Task: estimate the PBEsol result for monoclinic Ga<sub>2</sub>S<sub>3</sub>.
Answer: E<sub>f</sub> -0.7 eV/atom
Experiment gives Ga2S3 (Cc) a formation enthalpy of -516 kJ/mol (298 K, thermochemical tables).

Q: What does r²SCAN give for K2CuGa3Se6 (C2/c)?
A: The a is 11.050 angstrom, the length of lattice vector b is 11.085 angstrom, the cell length c is 20.835 angstrom and the crystallographic angle β is 97.72 degrees.

Task: estimate the r²SCAN result for γ′-Ni<sub>3</sub>Al.
Answer: C33 273 GPa, C44 155 GPa and C66 155 GPa
In experiments on it, the C44 is 125.8 GPa (cubic, single crystal).

Task: estimate the OFR2 result for Cd<sub>4</sub>As<sub>2</sub>Br<sub>3</sub> (#205).
Answer: mean atomic volume 28 Å3/atom
Experimentally, it has a volume of 27.95 Å³/atom (150 K, diffraction).

Q: What does r²SCAN give for orthorhombic InVO<sub>4</sub>?
A: The a is 5.753 angstrom and the length of lattice vector b is 8.529 angstrom.
Measurements on it find a = 5.758, b = 8.53, c = 6.587 Å (powder X-ray diffraction, on the paper's own axes).

Q: What does HSE06 give for antifluorite K<sub>2</sub>O?
A: The mean atomic volume is 22 Å3/atom.
As measured, it has a volume of 22.22 Å³/atom (diffraction).

Q: What does r²SCAN give for NiSO4·H2O (C2/c)?
A: The a is 6.751 angstrom, the length of lattice vector b is 7.678 angstrom, the cell length c is 7.387 angstrom and the crystallographic angle β is 116.89 degrees.
In experiments on NiSO4·H2O (C2/c), a = 6.829, b = 7.605, c = 7.463 Å (monoclinic kieserite type (alpha), single crystal, 293 K, C2/c setting, single-crystal XRD, on the paper's own axes).

Task: estimate the r²SCAN result for beta-FeSe (#129).
Answer: calculated smallest direct gap 0.73 eV